Calculated properties

HSE06 predicts that IrIn4 (space group No. 229) (using the FeIn4 cell parameters) has a calculated band gap E_g of 0.0 eV. HSE12s+SOC gives Co5Ga4Al (space group P4/mmm) (-0.75% uniaxial strain along [110]) (remark: doubtful: the cells may be in different spin or electronic states, so their differences needn't come from the stated change) a density of states within about 0.2 eV of the Fermi energy of 0.236 states/eV per atom. r2SCAN gives GeBi2Se2Te2 (space group No. 166) (external pressure of 4 GPa) a lattice constant a of 4.009 Å, a c-axis length of 39.91 Å, a ρ_calc of 8.105 g/cm3, a mean nearest-neighbour (NN) spacing of 2.868 Å, a minimum first-shell distance around Bi of 2.897 Å and a longest center-to-vertex distance in the Bi coordination polyhedron of 2.897 Å. RS-DDH predicts that Cs2InH4F (space group No. 123) has a photon energy at which the absorption coefficient reaches 10 μm⁻¹ of 5.826 eV, a reflectance (589 nm) of 5.701 %, a refractive index at 589 nm of 1.627, an extinction coefficient at 589 nm of 0.000, a refractive index at 193 nm of 2.018 and an extinction coefficient at 193 nm of 0.260. HSE06 predicts that Hf2OCl5 (space group I4/mmm) (-2% biaxial strain in the (001) plane) has a calculated band gap E_g of 0.0 eV. HSE06+D3 gives 1T-HfSe2 (ε_[1-100] = +3%, uniaxial) a volume per atom of 26 Å3/atom. PBEsol predicts that LaV2B2 (space group No. 139) has a volume per atom of 15 Å3/atom. BEEF-vdW gives Sr3Zn2Sn2 (space group No. 71) a ΔE_f of -0.5 eV atom⁻¹. WC predicts that Ti2V2C3 (space group No. 160) (-1% biaxial strain parallel to (0001)) has a density of states within about 0.2 eV of the Fermi energy of 0.478 states/eV per atom. PBEsol predicts that ordered Sc4.5In1.5N (space group No. 164) has a volume per atom of 19 Å3/atom. PBEsol gives Co4CuSn5 (space group No. 123) a ρ_calc of 9.460 g/cm3, a mean nearest-neighbour (NN) spacing of 2.700 Å, a lattice constant a of 3.086 Å, a c-axis length of 16.45 Å and an average Sn-site bond length (first coordination sphere) of 2.810 Å. r2SCAN+rVV10 predicts that C5H4N2O3S2 (space group No. 2) (external pressure of 2 GPa) has a volume per atom of 10 Å3/atom. Experimentally, C5H4N2O3S2 (P-1) at ambient pressure has a volume of 11.38 Å³/atom (293 K, diffraction). LAK gives Pd3Hf (space group Pm-3m) a density of states within about 0.2 eV of the Fermi energy of 0.185 states/eV per atom and a ⟨v_F⟩ of 3.737 10⁵ m/s. rev-vdW-DF2 gives As3SeS2Cl3 (space group No. 1) (P1 ordered phase, 53% dissimilar pairs) (remark: doubtful: it includes the strain energy of another functional's geometry) a ΔE_f of -0.5 eV atom⁻¹. r2SCAN+rVV10 gives AgPbOBr (space group No. 129) (external pressure of 2 GPa) a volume per atom of 24 Å3/atom. HSE06 gives SrAl2PtO6 (space group No. 148) a calculated lowest direct band-gap energy E_dir of 4.671 eV and a median of the optical transition energies of 10.41 eV. PBEsol predicts that Ga4B3Sb7 (space group No. 146) (remark: doubtful) has an electron effective mass m* of 0.30 mₑ. Buckingham (force field) predicts that TiO2(B) has a volume per atom of 12 Å3/atom. Measurements on TiO2 (P42/mnm) find a volume of 10.41 Å³/atom (diffraction). TM predicts that Pd2AsTe3 (space group No. 164) has a ΔE_f of -0.3 eV atom⁻¹. PBEsol predicts that Ag3AlGa2S6 (space group No. 159) has a photon energy at which the absorption coefficient reaches 10 μm⁻¹ of 2.063 eV, a reflectance (589 nm) of 34.52 %, a refractive index at 589 nm of 3.769, an extinction coefficient at 589 nm of 0.529, a refractive index at 193 nm of 2.364 and an extinction coefficient at 193 nm of 2.183. HISS+SOC predicts that PdAl2 (space group Fm-3m) (at 4 GPa) has a density of states within about 0.2 eV of the Fermi energy of 0.310 states/eV per atom and a ⟨v_F⟩ of 12.98 10⁵ m/s. PBEsol predicts that RbRhSe2 (space group R-3m) has a volume per atom of 23 Å3/atom. PET-OMat-S (machine-learned potential) predicts that HfIr7 (space group No. 225) has a volume per atom of 15 Å3/atom. PBEsol predicts that Pd3CoPtNi5 (space group No. 6) has a lattice constant a of 6.340 Å, a length of lattice vector b of 2.629 Å, a c-axis length of 7.562 Å, a ρ_calc of 11.76 g/cm3, a mean nearest-neighbour (NN) spacing of 2.515 Å and a conventional unit cell angle β of 103.7 deg. r2SCAN gives PbCu2TiS4 (space group No. 23) (external pressure of 3 GPa) a volume per atom of 20 Å3/atom. r2SCAN+SOC predicts that fcc Fe (space group Fm-3m) (-1.5% uniaxial strain along [110], other dimensions held) has a net magnetization of 2.8 μB per atom. In experiments on Fe (fcc, Fm-3m), the saturation moment per atom is 2.5 μB (film, metastable fcc, epitaxial, high-spin, lattice constant 3.65 A). rev-vdW-DF2 predicts that Hg3Bi2S2Cl8 (space group No. 12) (+0.8% biaxial strain parallel to (100)) has an electron effective mass m* of 1.45 mₑ. vdW-DF2 gives TaMo3S8 (space group No. 44) (using the TaMo3Se8 cell parameters) a density of states within about 0.4 eV of the Fermi energy of 0.287 states/eV per atom. HSEsol predicts that HfPd2In (space group No. 123) (ε_[100] = +1.5%, uniaxial) has a volume per atom of 18 Å3/atom. PET-MAD-S 1.6 (machine-learned potential) predicts that Y3Au2Al7 (space group No. 166) has a volume per atom of 19 Å3/atom. PBEsol+SOC predicts that Pt6Al8Si (space group No. 148) has a volume per atom of 16 Å3/atom. PET-OMat-S (machine-learned potential) gives RbKLiP (space group No. 186) (remark: doubtful: it relaxed to a cell whose proportions differ from the given one's by over 8%) a polycrystalline shear modulus in the Voigt-Reuss-Hill approximation of 6.67 GPa, an isotropic Young's modulus in the Voigt–Reuss–Hill (VRH) scheme of 16.31 GPa, an elastic modulus C11 of 31.35 GPa, an elastic modulus C12 of 13.65 GPa, an elastic modulus C13 of 3.81 GPa and an elastic modulus C33 of 7.75 GPa.